Calculated properties

Compound  Symmetry  System  Method  Formation enthalpy [eV/atom]  experiment
VAu2N  No. 44  -  r²SCAN  -0.56  -
MgTa2Mn  No. 123  -  r²SCAN  0.21  -
Zn2ZrO4  Pbca  -  r²SCAN  -2.43  -
HfNi4As4  P21/m  -  r2SCAN+rVV10  -0.41  -
spinel MgTi2S4  No. 227  -  r²SCAN  -1.58  -
Ag2HgSnTe4  I-42m  -  r2SCAN+rVV10  -0.14  -
Cu4Ge2Sb5  No. 143  spin-restricted  r2SCAN+rVV10  0.11  -
Pb2MnSi2O7Cl  P4bm  -  HSE06  -2.11  -
AlPO4  No. 217  -  r²SCAN  -2.83  AlPO4 (phase not stated): formation enthalpy = -1733.8 kJ/mol (single crystal, 298 K)
CuFe2GeC2O4F12  No. 15  -  r2SCAN+rVV10  -2.16  -
Tm4OsTe  No. 62  -  r²SCAN  -0.74  -
Co2MnSi  No. 63  -  r²SCAN  -0.43  Co2MnSi (Fm-3m): formation enthalpy = -169.6 kJ/mol (powder, 298 K, high-temperature direct synthesis calorimetry)
YIn3N4  No. 10  -  r²SCAN  -0.36  -
LaRhS3  Pnma  -  r²SCAN  -1.56  -
LiC10  No. 65  -  r²SCAN  -0.01  -
Fe5O8  C2/m  -  r2SCAN+U  -1.52  -
MoSeF7  No. 4  -  r2SCAN+U+rVV10  -2.22  -
Lu4O5  No. 108  -  r²SCAN  -3.53  -
InTi3N3  No. 47  -  r²SCAN  -1.64  -
Cu2Mo2S5  No. 164  -  r2SCAN+rVV10  -0.54  -
Hf25Te52  P-3  -  rev-vdW-DF2  -0.77  -
La4CuP4O  No. 166  -  r2SCAN+rVV10  -1.57  -
Zn3CoTe5  Pmma  -  r2SCAN+rVV10  -0.31  -
In3SbS4  P21/m  -  r2SCAN+rVV10  -0.64  -